Simulation summary

[DFT-LDA] Y4BSeS2 in Cmmm (remark: doubtful: it includes the strain energy of another functional's geometry): energy of mixing from Y4BSe3 and Y4BS3 in the Cmmm structure = -20.52 meV/atom
[HSE06 hybrid DFT] Ga4Ca in I4/mmm, (100) facet, 8.6 Å film: work function = 4.00 eV
[r2SCAN+D3(BJ)] GaZn2Rh in P63/mmc, (0001) facet, 15.8 Å film: density of states within about 0.2 eV of the Fermi level = 0.453 states/eV per atom
[HSE06 hybrid DFT] ordered Sn0.125Ge0.625Si0.25 in I-4, In replacing Sn, 20% In: calculated gap between filled and empty levels = 0.000 eV
[r2SCAN meta-GGA] wurtzite AlAs in P63mc: volume = 22.9 Å³ per atom [expt.: AlAs (F-43m): volume 22.67 Å³/atom (diffraction)]
[HSE06 hybrid DFT] AgIrSc2 in P4/mmm, Pt replacing Ag, 1 in 8: density of states within about 0.4 eV of the Fermi level = 0.433 states/eV per atom
[BEEF-vdW] MgCaBa in I4mm, Zn replacing Mg, 1 in 9: density of states within about 0.4 eV of the Fermi level = 1.102 states/eV per atom
[HISS] KCuTe in P-6m2, (11-20) surface, 15.4 Å film: calculated smallest direct gap = 2.325 eV
[HSE06 hybrid DFT] ordered Sn0.5Ge0.5Te in Cm, (010) facet, 10.7 Å film: calculated band gap = 0.67 eV
[HSE06 hybrid DFT] Pt2Mg5Ba in Immm, (010) facet, 12.2 Å film: density of states within about 0.2 eV of the Fermi level = 0.474 states/eV per atom
[MS0] Al2Ga2InP5 in Cm, (010) facet, 7.8 Å film: ionization potential = 5.81 eV
[DFT (PBEsol)] AlGa2N3 in C2221, neutral Ga-on-Al antisite, 48-atom cell, from the pure elements: formation energy = 1.75 eV